Simulation summary

cubic TaRuFeAl intermetallic (space group F4̄3m, cubic) by PBEsol => G_VRH 137.8 GPa, Hill Young's modulus EH 348.7 GPa, C11 435.4 GPa, C12 153.6 GPa, C44 135.8 GPa
tetragonal iron iridium gallium germanide (Fe₄Ir₂GaGe) (space group P4̄m2, tetragonal) by PET-OMat-S (machine-learned potential) => C44 94.66 GPa, νH 0.349, longitudinal acoustic velocity (polycrystalline average) 4.581 km/s, polycrystalline shear wave velocity 2.204 km/s, Debye temperature ΘD from the average sound velocity 313.0 K
tetragonal silver aluminum titanium selenide (AgAlTiSe₄) (space group I4̄, tetragonal) by r2SCAN => formation enthalpy -0.87 eV atom⁻¹
cubic AgInSn intermetallic (space group F4̄3m, cubic) by MS-PBEl => density of states within about 0.2 eV of the Fermi energy 0.381 states/eV per atom, ⟨vF⟩ 11.84 10⁵ m/s
Y4SiO8 (space group C2/m), at 6 GPa by mBJ (remark: doubtful) => harmonic mean of the directional hole effective masses 6.293 m_0
Sn5Pb2Si3 (space group Imm2), +0.5% biaxial strain in the (001) plane by r2SCAN => volume 31.4 Å³ per atom
Ta2GaSe2 (space group R-3m) by LDA (VWN) => density of states within about 0.2 eV of the Fermi energy 0.440 states/eV per atom
monoclinic Ag₂P₂Se₇ (space group C2/m, monoclinic) by MACE-MPA-0 (machine-learned potential) => lowest zone-center optical phonon frequency (negative if imaginary) -107.7 cm^-1
trigonal Sb₄TeSe₃Cl₄ (space group P3m1, trigonal), (0001) biaxial strain, ε = -2.4% by rVV10 => harmonic mean of the directional hole effective masses 0.648 m_0, total energy per atom referenced to zero strain 6.749 meV/atom, average in-plane normal stress (+ tensile, − compressive) -1.587 GPa
monoclinic Sn₇S₂Se₂Te₃ (space group C2/m, monoclinic), uniaxial strain ε = +3% along [100] by MS-B86bl => computed band gap 0.00 eV
rhombohedral Ga₂AlB₂P₅ (space group R3m, rhombohedral), uniaxial strain ε = +2% along [0001] by r2SCAN => a 3.591 Å, lattice parameter c 45.66 Å, volumetric mass density 3.351 g/cc, mean nearest-neighbour distance 2.149 Å, shortest Ga–X distance (X in the first shell) 2.278 Å, maximum first-shell bond length around gallium 2.367 Å
tetragonal copper oxide (CuO₂) (space group P4₂/mnm, tetragonal) by r2SCAN+rVV10 => density of states within about 0.2 eV of the Fermi energy 0.657 states/eV per atom
orthorhombic MnFe₃PdNi₃ intermetallic (space group Imm2, orthorhombic) by PBEsol => a 3.580 Å, lattice constant b 3.583 Å, lattice parameter c 14.42 Å, volumetric mass density 9.068 g/cc, mean nearest-neighbour distance 2.498 Å
ReVS2Se2 (space group P-6m2) by r2SCAN+rVV10 => net spin moment 0.23 μB per atom
orthorhombic RhFe₃ intermetallic (space group Pmmn, orthorhombic) by PBEsol (remark: doubtful) => longitudinal acoustic velocity (polycrystalline average) 5.964 km/s, polycrystalline shear wave velocity 3.633 km/s, Debye temperature ΘD from the average sound velocity 535.5 K
wurtzite ZnTe (space group P6₃mc, hexagonal), (112̄0) biaxial strain, ε = -1.5% by PBEsol => electron effective mass 0.12 m_0 [expt.: unstrained ZnTe (F-43m): electron mass 0.13 m_e]
orthorhombic CrCuNi₂ intermetallic (space group F222, orthorhombic) by MACE-MPA-0 (machine-learned potential) => bulk elastic modulus 164 GPa
Li2BaCrO4 (space group I-42m), spins 90° spiral by PBEsol => net spin moment 0.00 μB per atom
trigonal calcium tin telluride (CaSn₂Te₃) (space group P3̄m1, trigonal), (0001) biaxial strain, ε = +1% by BEEF-vdW => electron effective mass 0.18 m_0
monoclinic sodium ruthenium oxide (NaRuO₃) (space group P2₁/c, monoclinic) by PBEsol => Na-site bond length averaged over the 5 nearest neighbours 2.379 Å
monoclinic ordered W₀.₂₅Mo₀.₇₅ (space group P2/m, monoclinic) by PBEsol => density of states within about 0.2 eV of the Fermi energy 0.588 states/eV per atom, ⟨vF⟩ 7.115 10⁵ m/s
CI3F3Si (space group C2/m) by r2SCAN+D3(BJ)+SOC => harmonic mean of the directional hole effective masses 1.944 m_0
orthorhombic barium scandium gold telluride (BaScAuTe₃) (space group Cmcm, orthorhombic), -2.4% equibiaxial strain in (001), other strain components zero by revPBE0 => computed band gap 1.47 eV
rhombohedral ordered In₀.₆Al₀.₄N (space group R3̄m, rhombohedral) by HSE06 => computed direct band gap 2.586 eV [expt.: In0.6Al0.4N (alloy, P63mc): optical gap 2.3 eV (film, 298 K, apparent gap, high residual carrier concentration, optical transmittance)]